Simulation summary

* hexagonal YNi$_{2}$Si (space group P6$_{3}$/mmc): PBE cell length a 5.177 Å, unit-cell edge length c 15.28 Å
* PtCo3SnS2 (space group R-3m): PBEsol cell length a 5.176 Å, unit-cell edge length c 13.11 Å, crystal density 9.087 g/cm^3, mean nearest-neighbor separation 2.273 Å, shortest Co–neighbor distance in the first coordination shell 2.136 Å, longest center-to-vertex distance in the Co coordination polyhedron 2.136 Å
* Cs2Sc2Co2O7 (space group C2/m): PBE+U cell length a 10.80 Å, unit cell dimension b 5.888 Å, unit-cell edge length c 9.310 Å, β (conventional cell) 98.00 degrees
* Mg5Zn3S8 (space group R3m), at 5 GPa: PBE cell length a 3.572 Å, unit-cell edge length c 72.05 Å, crystal density 3.592 g/cm^3, mean nearest-neighbor separation 2.539 Å, shortest Mg–neighbor distance in the first coordination shell 2.543 Å, longest center-to-vertex distance in the Mg coordination polyhedron 2.615 Å
* δ-Sb$_{2}$Te, under biaxial strain of -0.5% in the (0001) plane: PBE+D3(BJ) cell length a 4.285 Å, unit-cell edge length c 17.30 Å, crystal density 6.719 g/cm^3, mean nearest-neighbor separation 2.987 Å, shortest Te–neighbor distance in the first coordination shell 3.010 Å, longest center-to-vertex distance in the Te coordination polyhedron 3.397 Å; vs experiment: unstrained Sb2Te (P-3m1): a = 4.272, c = 17.633 Å
* monoclinic Ge$_{8}$Si$_{7}$C (space group Cm), -0.8% strain applied along the [001] axis: LDA cell length a 12.60 Å, unit cell dimension b 3.817 Å, unit-cell edge length c 13.10 Å, crystal density 4.229 g/cm^3, mean nearest-neighbor separation 2.263 Å, shortest Ge–neighbor distance in the first coordination shell 2.035 Å
* monoclinic Ag$_{3}$Zn$_{3}$Sn$_{2}$ (space group Pm), under biaxial strain of -0.5% in the (010) plane: r²SCAN cell length a 5.651 Å, unit cell dimension b 4.343 Å, unit-cell edge length c 6.138 Å, crystal density 8.347 g/cm^3, mean nearest-neighbor separation 2.734 Å
* orthorhombic ZnHgSeTe (space group Pmm2), under biaxial strain of -1% in the (100) plane: PBE cell length a 4.391 Å, unit cell dimension b 4.362 Å, unit-cell edge length c 6.184 Å, crystal density 6.625 g/cm^3, mean nearest-neighbor separation 2.612 Å, shortest Se–neighbor distance in the first coordination shell 2.542 Å